Calculated properties

Measurements on unstrained GeO2 (rutile, P42/mnm) find a band gap of 4.68 eV (10 K, optical absorption). DFT (LDA) predicts that rutile GeO2 (P42/mnm) (+2% biaxial strain in the (110) plane) has a theoretical smallest direct gap of 0.775 eV.
hybrid DFT (HSE06) gives BiFO2Pb (P2_1/m) a theoretical smallest direct gap of 3.410 eV.
DFT-PBEsol gives La2SnSi3Sb2 (Fmmm) (remark: doubtful: the cell and its end members may not have kept one structure) an energy of mixing from LaSn2Sb and LaSi2Sb in the P4/mmm structure of 33.40 meV/atom.
SG4 gives S2Se2SnTi (P-3m1) (under 6 GPa) a density of states within about 0.2 eV of the Fermi level of 0.189 states/eV per atom.